Formula & Space group & Case & experiment & Method & Remark & Result \\
\hline
tetragonal TaAs & I4_1md, #109 & - & - & BLYP & - & bulk elastic modulus 150 GPa \\
MnPtP & F-43m & - & - & GGA-PBEsol & - & D_calc 9.676 g/cm3; mean nearest-neighbor separation 2.502 Å; a 5.778 Å; P-site bond length averaged over the 4 nearest neighbours 2.502 Å \\
tetragonal Nb3RuCN2 & I4mm, #107 & under 6 GPa & - & r²SCAN & - & volume strain εV -1.949 % \\
monoclinic GdTaO4 & P2/c, #13 & - & GdTaO4 (C2/c): saturation moment per atom = 1.147 μB (powder, saturating magnetisation at 2 K and 9 T) & HSE & - & magnetization M 1.17 μB per atom \\
monoclinic Ta3Nb3C2N4 & Cm, #8 & under 7.5 GPa & - & GGA-PBE & - & DOS within ~0.4 eV of EF 0.327 states/eV per atom \\
hexagonal Ba2Ag2CSe & P-6m2, #187 & under 0.5 GPa & - & PET-MAD-S 1.6 (machine-learned potential) & - & volume per atom 25.2 Å³/atom \\
orthorhombic GeSi3 & Fmm2, #42 & biaxially strained by +1% in the (100) plane & - & DFT-LDA & - & volume per atom 21.5 Å³/atom \\
orthorhombic SrTlMn2F7 & Imma, #74 & - & - & r²SCAN & - & magnetization M 0.00 μB per atom \\
hexagonal GaN & P6_3/mmc, #194 & - & GaN (wurtzite, P63mc): band gap = 3.4 eV (optical) & GW (G0W0 from PBE) & - & calculated minimum direct energy gap 2.826 eV \\
orthorhombic MnCu7As4 & Amm2, #38 & - & - & GGA-PBEsol & doubtful: it includes the strain energy of another functional's geometry & formation energy from the elements 0.01 eV per atom \\
trigonal MoTiSSe3 & P3m1, #156 & under 3 GPa & - & rSCAN & - & DOS within ~0.2 eV of EF 0.308 states/eV per atom \\
orthorhombic SrEu & Cmmm, #65 & - & - & PBEsol+U & - & calculated electronic band gap 0.00 eV \\
cubic GaSb & - & - & - & GGA-PBE & - & volume per atom 30.0 Å³/atom \\
rhombohedral ScAgF4 & R-3m, #166 & - & - & PET-MAD-S 1.6+D3(BJ) (machine-learned potential) & without LO-TO splitting & highest optical phonon frequency at Γ 474 cm-1 \\
tetragonal HfAl & P4/mmm, #123 & - & - & GGA-PBEsol & - & lowest zone-centre optic mode frequency (negative when imaginary) 230.6 cm-1 \\
monoclinic SnGeF8 & C2/m, #12 & under uniaxial strain of +2% in the [010] direction & - & MACE-MPA-0+D3(BJ) (machine-learned potential) & - & energy difference ΔE with respect to the unstrained lattice 3.754 meV atom⁻¹; axial stress under uniaxial loading (tensile positive) 4.212 GPa \\